Relaxed structures from a DFT study of interstitial Ni in PbS (Fm-3m)

They can include metastable forms and reference structures, such as a clean host or a free molecule. Learned potentials proposed many of the starting structures, and made any amorphous part.

A periodic cell (NiPb27S27, charge +2, net moment 2 μB), relaxed in DD-RSH-CAM:
55
Lattice="8.9129 0 -8.9129 0 8.9129 -8.9129 8.9129 8.9129 0" pbc="T T T"
S 8.93 8.902 -14.85
S 11.901 12.071 -14.86
S 14.737 14.696 -14.72
Ni 13.408 13.189 -13.386
S 12.056 14.662 -12.031
S 9.019 5.936 -11.887
S 11.908 8.801 -11.877
Pb 8.912 8.884 -11.908
S 5.979 9.053 -11.873
S 8.907 11.875 -11.866
S 14.881 12.068 -11.881
Pb 6.133 6.16 -11.708
Pb 11.635 11.636 -11.655
S 11.908 5.929 -9.005
S 8.934 2.978 -8.916
Pb 8.919 5.924 -8.93
S 2.998 8.902 -8.918
Pb 5.939 8.883 -8.937
S 8.94 8.899 -8.909
Pb 11.875 8.876 -8.938
S 14.88 8.9 -8.904
S 5.984 11.863 -8.936
Pb 8.916 11.851 -8.931
S 11.885 11.867 -8.902
Pb 14.851 11.871 -8.922
S 8.931 14.851 -8.912
Pb 11.872 14.85 -8.927
S 5.958 5.929 -8.831
Pb 6.201 11.618 -6.217
Pb 11.702 6.138 -6.137
Pb 8.901 2.955 -5.962
Pb 5.935 5.917 -5.95
S 2.917 6.035 -6.021
Pb 2.949 8.899 -5.983
Pb 8.913 8.874 -5.974
Pb 14.837 8.892 -5.957
S 11.897 9.047 -5.953
S 8.944 11.866 -5.965
Pb 8.914 14.849 -5.973
S 5.944 2.892 -5.931
Pb 2.996 2.971 -5.938
S 8.84 5.929 -5.938
S 5.974 8.814 -5.948
S 3.002 2.874 -2.99
Pb 5.913 2.978 -3.02
Pb 2.981 5.92 -2.997
Pb 8.909 5.945 -2.975
Pb 5.953 8.904 -2.978
S 8.946 8.911 -2.967
Pb 11.883 8.895 -3.008
Pb 8.925 11.87 -2.996
S 6.034 6.042 -2.907
Pb 2.973 2.955 -0.032
Pb 5.958 5.941 -0.019
Pb 8.909 8.908 -0.024

A periodic cell (NiPb27S27, charge +1, net moment 1 μB), relaxed in DD-RSH-CAM:
55
Lattice="8.9129 0 -8.9129 0 8.9129 -8.9129 8.9129 8.9129 0" pbc="T T T"
Pb 11.844 8.94 -14.896
Pb 14.796 11.904 -14.898
S 8.975 8.942 -14.839
S 11.946 11.931 -14.797
Pb 11.973 14.87 -14.789
S 14.921 14.901 -14.813
S 9.003 5.98 -12.025
Pb 14.746 14.892 -11.985
Pb 11.856 5.984 -11.926
Pb 8.883 8.928 -11.939
Pb 14.796 8.953 -11.927
S 8.957 11.919 -11.857
Pb 11.838 11.9 -11.935
S 5.987 8.95 -11.84
S 11.93 8.975 -11.846
S 14.908 11.934 -11.833
S 11.936 14.909 -11.823
Pb 8.46 5.547 -9.377
Pb 11.897 9.002 -8.978
Pb 14.717 11.834 -8.954
Pb 8.843 11.88 -8.981
S 8.936 2.835 -8.89
Pb 11.824 3.001 -8.942
S 8.997 8.828 -8.891
Pb 5.882 8.937 -8.939
S 14.905 8.941 -8.875
S 3.016 9.031 -8.861
S 5.967 11.921 -8.874
S 11.894 11.998 -8.857
S 8.852 14.788 -8.932
Pb 11.811 14.889 -8.944
S 5.795 5.979 -8.843
S 11.794 6.097 -8.815
Ni 9.867 6.975 -7.756
Pb 2.958 3.011 -5.963
Pb 8.88 2.973 -5.997
Pb 5.9 5.984 -5.975
Pb 14.813 8.963 -5.965
Pb 8.879 14.89 -6.014
S 6.005 3.022 -5.904
S 8.988 5.933 -5.922
S 3.039 5.996 -5.874
S 6.003 8.97 -5.895
S 11.959 8.988 -5.876
Pb 8.841 9.059 -5.865
S 8.974 11.921 -5.921
Pb 8.878 11.834 -3.085
Pb 2.959 0.056 -3.006
Pb 5.887 2.979 -3.022
Pb 8.848 5.947 -2.991
S 3.017 3.03 -2.912
S 5.995 5.981 -2.928
S 8.957 8.948 -2.948
Pb 5.898 5.955 -0.066
Pb 8.858 8.881 -0.038

A periodic cell (NiPb27S27), relaxed in DD-RSH-CAM with forces of up to 0.15 eV/Å left:
55
Lattice="8.9129 0 -8.9129 0 8.9129 -8.9129 8.9129 8.9129 0" pbc="T T T"
S 11.791 11.869 -14.851
S 14.788 14.855 -14.912
Pb 5.966 8.887 -14.823
S 8.864 8.861 -14.844
Pb 8.882 11.876 -14.8
Pb 5.992 5.883 -11.869
S 8.935 5.937 -11.851
Pb 11.949 5.986 -11.853
Pb 3.035 8.854 -11.851
S 5.942 8.863 -11.925
S 11.877 8.889 -11.894
Pb 14.908 8.954 -11.865
Pb 5.988 11.876 -11.904
S 8.876 11.867 -11.909
Pb 11.849 11.878 -11.866
S 11.878 14.847 -11.891
Pb 8.944 8.887 -11.847
S 14.735 11.869 -11.77
Pb 8.944 14.87 -11.848
Pb 9.265 2.973 -11.526
S 5.939 11.869 -8.997
Pb 5.947 2.961 -8.861
Pb 3 5.933 -8.878
S 5.919 5.935 -8.946
S 11.86 5.922 -8.927
Pb 14.884 5.986 -8.914
S 2.943 8.9 -8.931
Pb 5.974 8.85 -8.916
S 8.894 8.889 -8.911
Pb 11.914 8.907 -8.877
S 14.828 8.892 -8.946
Pb 2.982 11.876 -8.896
Pb 8.923 11.878 -8.938
S 11.87 11.867 -8.918
S 8.897 14.847 -8.909
S 8.892 2.953 -8.817
Pb 8.937 5.988 -8.841
Pb 0.026 8.851 -8.842
Pb 5.593 11.864 -6.286
S 9.018 11.867 -6.053
S 2.929 5.934 -5.957
S 5.873 8.889 -6.002
S 11.842 8.893 -5.961
Pb 3.014 2.961 -5.928
S 5.961 2.961 -5.911
Pb 0.006 5.883 -5.885
Pb 5.965 5.945 -5.911
S 8.867 5.959 -5.928
Pb 11.874 5.986 -5.906
Pb 2.96 8.849 -5.904
Pb 8.923 8.954 -5.883
Ni 7.428 11.874 -4.446
S 3.058 2.953 -2.985
S 5.946 5.962 -3.01
S 8.931 8.894 -2.943

A periodic cell (NiPb27S27), relaxed in DD-RSH-CAM:
55
Lattice="8.9129 0 -8.9129 0 8.9129 -8.9129 8.9129 8.9129 0" pbc="T T T"
Pb 11.892 11.877 -17.804
Pb 8.933 8.859 -17.749
S 14.781 14.862 -14.921
Pb 5.964 8.883 -14.826
S 8.87 8.86 -14.84
Pb 8.889 11.876 -14.819
S 11.753 11.87 -14.822
Pb 17.804 14.793 -14.778
Ni 16.341 11.874 -13.352
Pb 3.041 8.858 -11.858
S 5.946 8.864 -11.918
S 11.881 8.89 -11.898
Pb 5.972 11.875 -11.897
S 8.916 11.868 -11.872
Pb 11.838 11.877 -11.864
S 11.879 14.842 -11.894
Pb 14.927 14.792 -11.899
S 8.944 5.949 -11.844
Pb 8.945 8.88 -11.846
S 14.8 11.871 -11.83
Pb 8.944 14.87 -11.845
Pb 9.254 2.971 -11.531
S 5.921 5.932 -8.951
S 5.969 11.87 -9.033
Pb 8.927 11.878 -8.951
Pb 3 5.935 -8.88
S 11.863 5.908 -8.926
S 2.948 8.913 -8.928
Pb 5.979 8.853 -8.923
S 8.891 8.888 -8.905
Pb 11.911 8.905 -8.882
S 14.83 8.895 -8.949
S 11.876 11.867 -8.918
S 8.894 14.844 -8.906
S 8.863 2.95 -8.787
Pb 5.954 2.963 -8.849
Pb 8.932 5.979 -8.837
Pb 5.609 11.865 -6.265
S 5.919 2.963 -5.953
S 2.924 5.931 -5.954
S 5.868 8.883 -6.008
S 11.837 8.897 -5.958
S 8.952 11.867 -5.981
Pb 3.027 2.963 -5.923
Pb 5.962 5.954 -5.914
S 8.872 5.958 -5.926
Pb 11.868 5.983 -5.902
Pb 2.954 8.854 -5.898
Pb 8.893 8.956 -5.865
S 3.085 2.95 -3.017
S 5.946 5.964 -3.005
Pb 6.012 8.957 -2.984
Pb 3.041 5.981 -2.947
S 8.944 8.887 -2.932
Pb 5.976 5.984 -0.009

A periodic cell (NiPb27S27, net moment 2 μB), relaxed in DD-RSH-CAM with forces of up to 0.10 eV/Å left:
55
Lattice="8.9129 0 -8.9129 0 8.9129 -8.9129 8.9129 8.9129 0" pbc="T T T"
Pb 11.885 11.875 -17.814
S 14.797 14.835 -14.906
Pb 5.963 8.878 -14.825
S 8.865 8.861 -14.841
Pb 8.88 11.876 -14.81
S 11.75 11.869 -14.82
S 8.925 5.919 -11.862
S 5.946 8.864 -11.923
S 11.878 8.876 -11.899
Pb 5.981 11.876 -11.909
S 8.895 11.869 -11.893
Pb 11.832 11.878 -11.871
S 11.879 14.863 -11.895
Pb 5.97 5.931 -11.85
Pb 11.948 5.974 -11.848
Pb 3.035 8.865 -11.845
Pb 8.951 8.878 -11.839
S 14.741 11.869 -11.77
Pb 8.949 14.878 -11.842
Pb 9.34 2.974 -11.448
S 5.968 11.869 -9.036
Pb 8.921 11.878 -8.956
Pb 2.995 5.928 -8.882
S 5.922 5.949 -8.945
S 11.865 5.925 -8.924
Pb 14.881 5.974 -8.912
S 2.947 8.898 -8.928
Pb 5.971 8.86 -8.913
S 8.888 8.875 -8.909
Pb 11.911 8.911 -8.88
S 14.831 8.878 -8.945
S 11.873 11.868 -8.918
S 8.892 14.863 -8.908
Pb 5.947 2.961 -8.845
S 8.858 2.954 -8.782
Pb 8.942 5.973 -8.842
Pb 0.033 8.865 -8.842
Pb 5.52 11.863 -6.353
S 2.929 5.949 -5.953
S 5.881 8.907 -5.996
S 11.842 8.878 -5.957
S 9.016 11.867 -6.045
Pb 3.031 2.961 -5.929
S 5.945 2.959 -5.931
Pb 0.026 5.931 -5.907
Pb 5.961 5.953 -5.914
S 8.867 5.962 -5.924
Pb 11.878 5.972 -5.91
Pb 2.964 8.861 -5.907
Pb 8.944 8.905 -5.904
Ni 7.432 11.871 -4.441
S 3.094 2.954 -3.017
S 5.949 5.964 -3.008
S 8.92 8.917 -2.954
Pb 5.973 8.905 -2.932

A periodic cell (NiPb27S27, charge +1, atomic moments summing to 0.9 μB), relaxed in r2SCAN+rVV10:
55
Lattice="8.9129 0 -8.9129 0 8.9129 -8.9129 8.9129 8.9129 0" pbc="T T T"
S 8.94 9.005 -14.812
S 11.737 11.912 -14.798
S 15.013 14.568 -14.792
Ni 15.883 12.785 -13.69
Pb 5.949 6.02 -11.851
Pb 8.949 8.927 -11.884
S 11.965 8.943 -11.869
S 6.023 8.961 -11.88
Pb 11.879 11.887 -11.9
S 14.919 11.904 -11.922
S 11.959 14.881 -11.862
S 9.01 6.002 -11.831
S 8.994 11.933 -11.833
S 6.047 11.921 -9.069
Pb 5.962 8.825 -9.021
Pb 5.968 14.838 -8.951
Pb 11.882 14.849 -8.956
S 8.977 3.005 -8.864
S 6.007 5.944 -8.879
Pb 8.942 5.971 -8.929
S 11.949 5.955 -8.884
S 3.043 8.939 -8.881
S 8.959 8.945 -8.87
Pb 11.883 8.891 -8.947
S 14.913 8.923 -8.902
Pb 14.833 11.843 -8.928
Pb 8.925 11.903 -8.931
S 11.961 11.902 -8.878
S 8.982 14.892 -8.894
Pb 5.523 11.427 -6.385
S 5.878 2.79 -5.992
Pb 8.867 2.971 -5.953
Pb 5.95 5.851 -5.977
Pb 11.878 5.928 -5.952
Pb 0.06 5.995 -5.978
Pb 2.885 8.82 -5.964
Pb 8.905 8.909 -5.951
Pb 14.835 8.854 -6.002
Pb 11.875 11.846 -6.001
S 3.067 5.934 -5.914
S 9.013 6.033 -5.904
S 6.002 8.673 -5.911
S 11.932 8.924 -5.918
S 8.802 12.022 -5.874
Pb 5.968 2.961 -3.033
Pb 2.99 5.964 -2.979
Pb 8.931 5.953 -2.985
Pb 5.962 8.878 -3.006
Pb 11.885 8.899 -3.008
Pb 0.141 2.969 -2.891
S 3.065 3 -2.949
S 6.024 5.979 -2.933
S 8.99 8.957 -2.932
Pb 2.908 2.981 -0.088
Pb 8.914 8.907 -0.033
